DFT results

| Compound | Symmetry | Case | experiment | Theory | Remark | Result |
|---|---|---|---|---|---|---|
| rock-salt lead telluride | Fm-3m | - | volume = 29.18 Å³/atom (diffraction) | LDA | - | volume 32.7 Å³/atom |
| Zn₂STe | R3m | - | - | PBEsol on HSE06 bands + SOC | - | hole mobility at 300 K (in the basal plane) 255.5 cm²/(V s); hole mobility at 300 K (along c) 38.78 cm²/(V s); hole mobility at 300 K (in the strained plane, on average) 255.5 cm²/(V s); hole mobility at 300 K (normal to the strained plane) 38.78 cm²/(V s) |
| 2H-germanium | - | - | Ge (P63/mmc): a = 3.986, c = 6.577 Å (nanostructure, synchrotron X-ray diffraction); Ge (fcc, Fd-3m): density = 5.32 g/cm³ (293 K) | PBEsol | - | density 5.300 g/cm³; mean distance to the nearest neighbour 2.451 Å; lattice constant a 3.996 Å; lattice constant c 6.582 Å; mean distance from the Ge site to its 4 nearest neighbours 2.454 Å |
| marcasite FeTe2 | Pnnm | - | a = 5.26 Å (ε, oP6, on the paper's own axes), density = 8.094 g/cm³ (300 K) | PBEsol | - | lattice constant a 5.175 Å; lattice constant b 6.162 Å; lattice constant c 3.834 Å; density 8.451 g/cm³; mean distance to the nearest neighbour 2.515 Å |
| ScNiSb | F-43m | in the unit cell of LuNiSb | - | LDA | - | calculated smallest direct gap 1.238 eV |
| GaBAs₂ | R3m | - | - | PBEsol | doubtful | mean lattice thermal conductivity at 300 K 42.22 W/(m K); lattice thermal conductivity across the c axis at 300 K 44.63 W/(m K); mean lattice thermal conductivity at 300 K with a single isotope of each element 43.41 W/(m K) |
| Ti₃InN₄ | Pm-3m | - | - | GFN1-xTB (tight binding) | - | shear modulus (Hill average) 136.4 GPa; Young's modulus (Hill average) 342.7 GPa; highest zone-centre vibration of the computed cell 728.2 cm⁻¹; Poisson's ratio (Hill average) 0.257; longitudinal speed of sound in a polycrystal 7.375 km/s; transverse speed of sound in a polycrystal 4.221 km/s |
| BN (boron nitride) | Fmm2 | - | BN (phase not stated): band gap = 5.9 eV (298 K) | LDA | - | calculated band gap 3.30 eV |
| KBrF₄ (potassium tetrafluorobromate) | I4/mcm | - | - | HSE06@PBE | - | calculated smallest direct gap 5.040 eV |
| MgZn₃ | P6₃/mmc | - | - | PBEsol | doubtful: the cell and its end members may not have kept one structure | energy of mixing from Zn and Mg in the P63/mmc structure -52.44 meV/atom |
| ZrPt3 | P63/mmc | - | - | r2SCAN | - | calculated band gap 0.00 eV |
| MgZn₂Se₂Te | P3m1 | in the unit cell of CdZn₂Se₂Te | - | mBJ | - | mean electron mass 0.23 m_e |
| Si (silicon) | - | 8 GPa | Si (Fd-3m) at ambient pressure: highest zone-centre phonon = 520 cm⁻¹ (Raman scattering) | PBE | without LO-TO splitting | top optical phonon 542 cm-1 |
| AlB₂N₂P | I-4m2 | biaxially strained by +2.4% in the (001) plane | - | WC | - | calculated band gap 0.96 eV |
| cubic rhenium trioxide | - | - | band gap = 0 eV (a metal, no gap) | LDA | - | calculated band gap 0.00 eV |
| YScGa₂N₄ | P4mm | in the unit cell of YScIn₂N₄ | - | GW (G0W0@PBE) | - | calculated smallest direct gap 0.525 eV |
| wurtzite ZnO | P63mc | at 4 GPa | ZnO (hexagonal, P63mc) at ambient pressure: band gap = 3.35 eV | LDA | - | calculated band gap 0.79 eV |
| hcp lanthanum | - | 2 GPa | - | r2SCAN | - | change in volume -7.368 % |
| zinc-blende boron phosphide | - | - | electron mass = 0.67 m_e (zincblende, 300 K) | PBEsol | - | mean electron mass 0.32 m_e |
| Ga₂Cu | P-3m1 | - | - | LDA | - | calculated band gap 0.00 eV |
| TaTiC | R3m | in the unit cell of ZrTiC | - | r2SCAN | - | density of states within about 0.2 eV of the Fermi level 0.697 states/eV per atom; mean Fermi velocity 3.663 10⁵ m/s |
| TaW₂Mo | F-43m | - | - | PET-OMAD-S (machine-learned potential) | - | bulk modulus 260 GPa |
| TiWC | P3m1 | - | - | r2SCAN | doubtful | resistivity from phonons at 300 K (in the basal plane) 84.02 μΩ cm; resistivity from phonons at 300 K (along c) 65.84 μΩ cm; electron-phonon coupling constant λ 0.193; electrons' mean free path at 300 K 6.811 nm |
| hexagonal zinc telluride | P6₃mc | 1.5 GPa | ZnTe (F-43m) at ambient pressure: electron mass = 0.13 m_e | LDA | - | mean electron mass 0.09 m_e |
| MoCo2Al | P4/mmm | - | - | r2SCAN | - | density of states within about 0.2 eV of the Fermi level 0.381 states/eV per atom; mean Fermi velocity 4.594 10⁵ m/s; shear modulus (Hill average) 150.7 GPa; Young's modulus (Hill average) 373.2 GPa; elastic constant C11 460.2 GPa; elastic constant C12 105.2 GPa |
| rock-salt SrS | Fm-3m | +3.6% biaxial strain in the (001) plane | - | GLLB-SC | - | hole mass (harmonic mean over directions) 0.658 m_e |
| HfZr₃Al₂C₂ | P3m1 | - | - | PBEsol | - | density of states within about 0.2 eV of the Fermi level 0.327 states/eV per atom; shear modulus (Hill average) 100.2 GPa; Young's modulus (Hill average) 240.9 GPa; elastic constant C11 281.2 GPa; elastic constant C12 67.74 GPa; elastic constant C13 68.26 GPa |
| fluorite-type cobalt disilicide | Fm-3m | under uniaxial strain of +0.75% in the [001] direction | - | WC | - | density of states within about 0.2 eV of the Fermi level 0.337 states/eV per atom; mean Fermi velocity 7.564 10⁵ m/s |
| KLiSe | P4/nmm | +1.5% biaxial strain in the (110) plane, other dimensions held | - | HSE06 | - | calculated band gap 3.52 eV |
| NbRuRhCu | P4mm | - | - | PET-OMat-S (machine-learned potential) | - | bulk modulus 209 GPa |
| ceria (CeO₂) | Fm-3m | 6 GPa | CeO2 (fluorite, Fm-3m) at ambient pressure: smallest direct gap = 3.37 eV (powder, diffuse reflectance) | HSE06 | - | calculated smallest direct gap 3.872 eV |
| wulfenite (lead molybdate) | - | - | C44 = 26.7 GPa (experiment of Coquin 1971), Poisson's ratio = 0.348 (298 K, Hill average from single-crystal elastic constants, ultrasonic pulse), longitudinal speed of sound = 3.66 km/s, transverse speed of sound = 1.876 km/s (298 K, Hill average from single-crystal elastic constants, ultrasonic pulse), Debye temperature = 190 K (from elastic constants) | PBEsol | - | elastic constant C44 25.86 GPa; highest zone-centre vibration of the computed cell 860.4 cm⁻¹; Poisson's ratio (Hill average) 0.341; longitudinal speed of sound in a polycrystal 3.988 km/s; transverse speed of sound in a polycrystal 1.958 km/s; elastic Debye temperature 267.3 K |